Simulation summary

Sb₂SSe₂, ultrathin sheet, bilayer, 180° twist, Se on top of S; r2SCAN+D3(BJ); electron affinity χ 4.80 eV
orthorhombic Al₄NiPt₂Co [Pmmm]; HSE06; DOS within ~0.4 eV of EF 0.238 states/eV per atom; spin polarization near the Fermi level 2.78 %; maximum site-projected spin moment 1.524 μB
orthorhombic VNbIn₂O₈ [Amm2], 1/1 SL; PET-OMAD-S (machine-learned potential); Hill shear modulus 37.40 GPa; isotropic Young's modulus in the Voigt–Reuss–Hill (VRH) scheme 96.17 GPa; maximum phonon frequency at Γ (simulation cell) 902.8 cm⁻¹; Poisson's ratio (Hill) 0.286; polycrystalline longitudinal sound velocity 5.046 km s⁻¹; transverse sound velocity vt of the polycrystalline aggregate 2.764 km s⁻¹
tetragonal MgCaSrBa [P4mm], 1/1 SL; PBEsol+D3; atomic volume 41.8 Å³/atom
tetragonal PdNiSc₂ [P4/mmm], 2/2 SL; OFR2; DOS within ~0.4 eV of EF 0.656 states/eV per atom
orthorhombic Eu₂Ca₂As₂O [Cmm2], 2/2 SL; PBEsol; ρ_calc 5.609 g/cm³; mean distance to the closest neighbouring atom 2.586 Å; lattice parameter along the a axis 6.464 Å; b 15.49 Å; c-axis lattice parameter 6.502 Å; average Eu nearest-neighbor distance 2.504 Å
AlB2-type VB2 [P6/mmm]; HSE06; theoretical band gap Eg 0.00 eV; vs experimental value: band gap 0 eV (a metal, no gap)
tetragonal Fe₂WMoTa₄ [P4/mmm], 1/1 SL; LDA; total magnetic moment per atom 0.10 μB per atom
A15 Mo₃Ge; r2SCAN; formation energy per atom -0.16 eV/atom; vs experimental value: formation enthalpy -21 kJ/mol
trigonal AgCuBa₂Sb₂ [P3̄m1], 2/2 SL; r2SCAN; Hill shear modulus 29.97 GPa; isotropic Young's modulus in the Voigt–Reuss–Hill (VRH) scheme 73.82 GPa; Poisson's ratio (Hill) 0.232; polycrystalline longitudinal sound velocity 3.711 km s⁻¹; transverse sound velocity vt of the polycrystalline aggregate 2.194 km s⁻¹; elastic Debye temperature θD 231.2 K
hexagonal ordered GaTe₀.₅S₀.₅ [P6₃mc]; MN12-SX; theoretical band gap Eg 1.49 eV
trigonal Mg₂CaSe₃ [P3̄m1]; PBEsol; hole effective mass (harmonic mean over directions) 0.379 m₀
CoIr2PdGe4 [Pm]; r2SCAN; atomic volume 15.1 Å³/atom
epsilon-SnAg₃; PET-OMat-S (machine-learned potential); formation energy per atom -0.02 eV/atom; vs experimental value: formation enthalpy -16.8 kJ/mol (298 K)
tetragonal NiPt₂ [I4/mmm]; SevenNet-l3i5 (machine-learned potential); atomic volume 13.7 Å³/atom
TiNbAl2 [P4/mmm], 2 + 2 superlattice; PET-OMat-S (machine-learned potential); elastic modulus C44 102.7 GPa; Poisson's ratio (Hill) 0.318; polycrystalline longitudinal sound velocity 6.335 km s⁻¹; transverse sound velocity vt of the polycrystalline aggregate 3.271 km s⁻¹; elastic Debye temperature θD 427.3 K